First-principles data

Calculations on rhombohedral Ni7Cu2Al5 in R-3m with PBE yield a cell volume per atom of 12 A^3/atom.
With r2SCANh, we obtain for hexagonal LiBeSb in P6_3mc a cell volume per atom of 17 A^3/atom. Experimentally, it has a volume of 16.78 Å³/atom (diffraction).
With r2SCAN+U, we obtain for monoclinic Sr3Fe3W2O12 in C2 a cell volume per atom of 12 A^3/atom.
Calculations on monoclinic Na2Ca3Sb4 in P2_1 with r2SCAN+rVV10 yield a cell volume per atom of 29 A^3/atom.